Computed values

* ilmenite-type zinc metatitanate: PBEsol cell parameter a 5.068 Å, unit-cell parameter c 13.84 Å, crystal density 5.218 g/cm3, average nearest-neighbor distance 1.902 Å, average nearest-neighbor distance around Zn (CN = 6) 2.120 Å; vs experimental value: a = 5.077, c = 13.92 Å (ecandrewsite (ilmenite type), powder), density = 5.16 g/cm³
* AlIn4GaSe6, sheet: PBE+D3 (remark: doubtful: it includes the strain energy of another functional's geometry) ΔHf -0.52 eV per atom
* trigonal In2AlAs2Sb (space group P3m1), Ge_Al defect, substitution level 1/4: PBEsol substitutional energy 1.12 eV
* rock-salt zirconium nitride: PBE V/N 12.1 Å^3/atom; vs experimental value: volume = 11.99 Å³/atom (diffraction)
* orthorhombic MoGe2 (molybdenum digermanide) (space group Pnma), (010) surface plane, thickness t = 5.2 Å: PBE density of electronic states g(E) within roughly 0.2 eV on either side of the Fermi level 0.522 states/eV per atom
* alpha-Sn (space group Fd-3m), (111) surface, 15.1 Å film, hydrogen-capped: r2SCAN γ (relative to bulk and molecular H2) 0.409 J m⁻²
* bcc Fe (space group Im-3m), (110) surface, 7.9 Å film: PBE magnetic moment 2.34 μB per atom
* 3R-MoS2 (space group R3m), sheet, 2 layers: HSE06@PBE (remark: doubtful) ionisation energy 5.61 eV; vs experimental value: MoS2 (2H monolayer, P63/mmc): ionisation energy = 6.02 eV (monolayer, UPS)
* Zn3CdCl8 (space group R-3m): HSE06@PBE computed largest energy gap near the Fermi level 5.350 eV, computed energy of the lowest unoccupied state relative to the highest occupied state 5.350 eV
* MoSSe (space group P63mc): PBEsol (remark: doubtful: it includes the strain energy of another functional's geometry) ΔHf -0.84 eV per atom
* tetragonal Ga3AlP4 (space group P-4m2), Sb_P defect (next to 4 Ga), substitution level 1/16: r2SCAN+D3(BJ) substitutional energy 1.15 eV
* Nb2O5 (space group Pmmn), (010) surface, 12.9 Å film: PBEsol surface formation energy 0.75 J m⁻²
* C54 TiSi2 (space group Fddd), (001) surface, 8.5 Å film: PBE (remark: doubtful: it includes the strain energy of another functional's geometry) surface formation energy 1.90 J m⁻²
* Ge4H, two-dimensional (2D) nanosheet, H → F in the outermost H layer: PBE (remark: doubtful) nearest-neighbour distance from a substitution site to the rest of the slab 1.753 Å
* hexagonal NbWC2 (space group P-6m2), W_Nb⁰ defect, 32 atoms per supercell, pure elements as reference: SevenNet-0 (machine-learned potential) E_f 0.47 eV
* orthorhombic TiGeSi (space group Fdd2): PBEsol ΔHf -0.57 eV per atom
* orthorhombic Ag2S (silver sulfide) (space group Cmcm), N_S defect, substitution level 1/8: PBE (remark: doubtful) net spin magnetisation per cell 0.424 μ_B, largest atomic spin magnetic moment 0.102 μ_B
* cubic Al3GaP4 (space group P-43m): PET-MAD-S 1.6 (machine-learned potential) ΔHf -0.68 eV per atom
* rhombohedral Ga5AsSb4 (space group R3m): r2SCAN ΔHf -0.26 eV per atom
* rhombohedral TiAlO3 (space group R3c): PBEsol computed VBM–CBM gap 0.00 eV
* Ti2Sn2S5Se3 (space group Pm): rev-vdW-DF2 density of electronic states g(E) within roughly 0.4 eV on either side of the Fermi level 0.303 states/eV per atom
* diamond cubic silicon: LDA bulk elastic modulus 93 GPa; vs experimental value: bulk modulus = 98 GPa (isothermal)
* trigonal GaAl2N3 (space group P3m1), Sn_Ga defect, substitution level 1/4: PBEsol computed largest energy gap near the Fermi level 2.319 eV, computed energy of the lowest unoccupied state relative to the highest occupied state 0.000 eV; vs experimental value: GaAl2N3 (alloy, P63mc): band gap = 4.87 eV (film, optical transmittance and reflectance)
* Sb4Se5S, two-dimensional (2D) nanosheet: MACE-MPA-0 (machine-learned potential) ΔHf -0.26 eV per atom